Computed values

Ni₃Pt₂CoFe₂ [No. 12]; MACE-MPA-0 (machine-learned potential); polycrystalline shear modulus in the Voigt-Reuss-Hill approximation: 99.00 GPa; Young's modulus (Voigt–Reuss–Hill average): 256.7 GPa
B₆N₃As₂P [No. 157]; MACE-MPA-0 (machine-learned potential); polycrystalline shear modulus in the Voigt-Reuss-Hill approximation: 88.64 GPa; Young's modulus (Voigt–Reuss–Hill average): 230.4 GPa; highest zone-center phonon frequency of the computed cell: 834.9 cm⁻¹; Poisson's ratio (Hill): 0.300; Vickers hardness H_V from an empirical formula: 13.38 GPa; longitudinal sound velocity v_l (polycrystalline): 8.676 km/s
In₄AsSbP₂ [No. 38]; DFT-PBE; polycrystalline shear modulus in the Voigt-Reuss-Hill approximation: 24.73 GPa; Young's modulus (Voigt–Reuss–Hill average): 63.51 GPa; highest zone-center phonon frequency of the computed cell: 282.9 cm⁻¹; mixing energy relative to In₄AsSb₃ and In₄AsP₃ in the Amm2 structure: 27.55 meV per atom; Poisson's ratio (Hill): 0.284; Vickers hardness H_V from an empirical formula: 3.734 GPa
rock-salt PbTe [Fm-3m]; rev-vdW-DF2; polycrystalline shear modulus in the Voigt-Reuss-Hill approximation: 24.73 GPa; Young's modulus (Voigt–Reuss–Hill average): 61.46 GPa; stiffness matrix element C11: 109.4 GPa; stiffness matrix element C12: 5.05 GPa; stiffness matrix element C44: 14.22 GPa; Poisson's ratio (Hill): 0.243 [experimental value: shear modulus = 21.1 GPa (300 K, from measured sound speeds, ultrasonic pulse-echo), Young's modulus = 56 GPa (cubic, 293 K, polycrystal average from single-crystal data), C11 = 107.95 GPa (altaite, 298 K), C12 = 7.64 GPa (altaite, 298 K), C44 = 13 GPa (302 K, ultrasonic pulse-echo), Poisson's ratio = 0.256 (isotropic average of measured elastic constants)]
Hg3Zn3Se3TeS2 [P31m]; PET-OMAD-S (machine-learned potential); polycrystalline shear modulus in the Voigt-Reuss-Hill approximation: 19.38 GPa; Young's modulus (Voigt–Reuss–Hill average): 52.08 GPa; highest zone-center phonon frequency of the computed cell: 270.8 cm⁻¹; mixing energy relative to HgZnSeTe and HgZnSeS in the P3m1 structure: -5.830 meV per atom; Poisson's ratio (Hill): 0.343; longitudinal sound velocity v_l (polycrystalline): 3.464 km/s
PbSn₃Se₄ [No. 221]; PET-OMat-S (machine-learned potential); polycrystalline shear modulus in the Voigt-Reuss-Hill approximation: 22.27 GPa; Young's modulus (Voigt–Reuss–Hill average): 57.58 GPa; stiffness matrix element C11: 114.8 GPa; stiffness matrix element C12: 12.07 GPa; stiffness matrix element C44: 11.72 GPa; Poisson's ratio (Hill): 0.293
PtAl₅Th₂ [No. 38]; MACE-MPA-0 (machine-learned potential); polycrystalline shear modulus in the Voigt-Reuss-Hill approximation: 35.48 GPa; Young's modulus (Voigt–Reuss–Hill average): 94.68 GPa; highest zone-center phonon frequency of the computed cell: 306.7 cm⁻¹; Poisson's ratio (Hill): 0.334; longitudinal sound velocity v_l (polycrystalline): 4.251 km/s; polycrystalline shear wave velocity: 2.121 km/s
L10 PtPd [No. 123]; EAM (force field); polycrystalline shear modulus in the Voigt-Reuss-Hill approximation: 63.98 GPa; Young's modulus (Voigt–Reuss–Hill average): 177.8 GPa; ΔE_mix vs. Fm-3m Pd and Fm-3m Pt: 12.12 meV per atom; Poisson's ratio (Hill): 0.390; longitudinal sound velocity v_l (polycrystalline): 4.566 km/s; polycrystalline shear wave velocity: 1.941 km/s
W2MoSi6 [C222]; PET-MAD-S 1.6 (machine-learned potential); polycrystalline shear modulus in the Voigt-Reuss-Hill approximation: 148.4 GPa; Young's modulus (Voigt–Reuss–Hill average): 357.1 GPa; Poisson's ratio (Hill): 0.203; longitudinal sound velocity v_l (polycrystalline): 6.732 km/s; polycrystalline shear wave velocity: 4.108 km/s; Θ_D (elastic): 570.6 K
ZrCu₂MgC₂ [No. 123]; MACE-MPA-0 (machine-learned potential); polycrystalline shear modulus in the Voigt-Reuss-Hill approximation: 63.67 GPa; Young's modulus (Voigt–Reuss–Hill average): 163.9 GPa; stiffness matrix element C11: 243.2 GPa; stiffness matrix element C12: 62.55 GPa; stiffness matrix element C13: 57.68 GPa; stiffness matrix element C33: 322.5 GPa
Mg2CdZn3O6 [C2]; MACE-MPA-0 (machine-learned potential); polycrystalline shear modulus in the Voigt-Reuss-Hill approximation: 36.58 GPa; Young's modulus (Voigt–Reuss–Hill average): 98.87 GPa; highest zone-center phonon frequency of the computed cell: 517.1 cm⁻¹; mixing energy relative to CdZnO₂ and MgZnO₂ in the P-4m2 structure: 3.625 meV per atom; Poisson's ratio (Hill): 0.351; longitudinal sound velocity v_l (polycrystalline): 5.748 km/s
Ag₂ScNaAs₂ [No. 189]; PET-MAD-S 1.6 (machine-learned potential); polycrystalline shear modulus in the Voigt-Reuss-Hill approximation: 30.22 GPa; Young's modulus (Voigt–Reuss–Hill average): 77.78 GPa; stiffness matrix element C11: 114.4 GPa; stiffness matrix element C12: 45.86 GPa; stiffness matrix element C13: 38.87 GPa; stiffness matrix element C33: 81.35 GPa
SnSiC₂ [No. 122]; PET-OMat-S (machine-learned potential); polycrystalline shear modulus in the Voigt-Reuss-Hill approximation: 122.2 GPa; Young's modulus (Voigt–Reuss–Hill average): 292.6 GPa; stiffness matrix element C11: 275.7 GPa; stiffness matrix element C12: 103.1 GPa; stiffness matrix element C13: 106.2 GPa; stiffness matrix element C33: 267.9 GPa
In₄CuAg [No. 97]; PET-OMAD-S (machine-learned potential); polycrystalline shear modulus in the Voigt-Reuss-Hill approximation: 16.68 GPa; Young's modulus (Voigt–Reuss–Hill average): 46.14 GPa; stiffness matrix element C11: 92.00 GPa; stiffness matrix element C12: 49.95 GPa; stiffness matrix element C13: 53.86 GPa; stiffness matrix element C33: 92.05 GPa
Cd6S4TeSe [Cm]; PET-MAD-S 1.6 (machine-learned potential); polycrystalline shear modulus in the Voigt-Reuss-Hill approximation: 29.81 GPa; Young's modulus (Voigt–Reuss–Hill average): 77.24 GPa; highest zone-center phonon frequency of the computed cell: 252.5 cm⁻¹; Poisson's ratio (Hill): 0.296; longitudinal sound velocity v_l (polycrystalline): 4.023 km/s; polycrystalline shear wave velocity: 2.167 km/s
Sn₂Cu₃Ag₃ [No. 6]; PET-OMAD-S (machine-learned potential); polycrystalline shear modulus in the Voigt-Reuss-Hill approximation: 28.87 GPa; Young's modulus (Voigt–Reuss–Hill average): 79.04 GPa; Poisson's ratio (Hill): 0.369